RhCoPt2 (R-3m) was studied in DFT (PBEsol), where its volume equals 14 Å³ per atom.
Within DFT (PBEsol), InGa2As3 (C222_1) is found to have a volume of 24 Å³ per atom.
UAs2 (Pnma) was studied in DFT (PBEsol), where its volume equals 21 Å³ per atom. As measured, UAs2 (P4/nmm) has a volume of 21.15 Å³/atom (diffraction).
Ir12Ni3Ru (Immm) was studied in DFT (PBEsol), where its volume equals 13 Å³ per atom.